Computed values

[DFT (r2SCAN)] zircon-type LuVO₄: atomic volume = 12.8 A^3/atom [experimental value: volume = 12.80 Å³/atom (298 K, diffraction)]
[hybrid DFT (HSE06)] LaYAs2Te2 [P21/m], 2 + 2 superlattice (remark: doubtful: it includes the strain energy of another functional's geometry): heat of formation = -1.40 eV atom⁻¹
[DFT (r2SCAN)] VZnAlGa [Pmm2], 2 + 2 superlattice: average distance between Al and its 12 nearest neighbours = 2.723 angstrom
[hybrid DFT (HSE06)] Co1 Mo1 Ni3 [Cm]: near-Fermi-level density of states (DOS, window half-width ≈ 0.4 eV) = 0.339 states/eV per atom, spin polarization near the Fermi level = -33.29 %, largest atomic spin magnetic moment = 1.850 Bohr magnetons
[DFT-PBEsol] Al1 P1 Si1 [P3m1]: directionally averaged hole effective mass (harmonic mean) = 0.287 m0
[r2SCAN-L] Co4 Fe2 Si1 Zn1 [P4/mmm], 1 + 1 superlattice: near-Fermi-level density of states (DOS, window half-width ≈ 0.4 eV) = 0.341 states/eV per atom, spin polarization near the Fermi level = 20.97 %, largest atomic spin magnetic moment = 2.782 Bohr magnetons
[MS-B86bl] Mn2 Nb1 Ni4 Ta1 [P4/mmm], 1 + 1 superlattice: heat of formation = -0.21 eV atom⁻¹
[hybrid DFT (HSE06)] As1 Mg1 P1 [I2₁2₁2₁], 1 + 1 superlattice: heat of formation = -0.42 eV atom⁻¹
[DFT (LDA)] Bi2 Po3, freestanding sheet, two layers, parallel, Po over Po: bilayer binding energy = 0.212 J/m2
[hybrid DFT (HSE06)] K6OSeS [P3m1], 1 + 1 superlattice: theoretical bandgap = 2.90 eV
[v2-sregTM] Ag2 Au1 Ni1 [R3m]: near-Fermi-level density of states (DOS, window half-width ≈ 0.4 eV) = 0.716 states/eV per atom, spin polarization near the Fermi level = -39.89 %, largest atomic spin magnetic moment = 0.410 Bohr magnetons
[hybrid DFT (HSE06)] Al1 Mg1 Y4 Zn2 [P4/mmm], 1 + 1 superlattice (remark: doubtful: it includes the strain energy of another functional's geometry): heat of formation = -0.37 eV atom⁻¹
[hybrid DFT (HSE06)] HfTaTeSSe2 [Pm], 2 + 2 superlattice: near-Fermi-level density of states (DOS, window half-width ≈ 0.4 eV) = 0.361 states/eV per atom
[MN15-L] Ni1 O1 [P4₂/mmc]: theoretical bandgap = 0.00 eV [experimental value: Ni1 O1 (Fm-3m): band gap = 4.2 eV (probably from optical gap)]
[DFT (LDA)] BaMg2AuZn [I4mm] (remark: doubtful: it includes the strain energy of another functional's geometry): heat of formation = -0.38 eV atom⁻¹
[CAM-B3LYP] Ga2 S2 Se2 Zn1 [P4̄2m], 2 + 2 superlattice: theoretical bandgap = 5.10 eV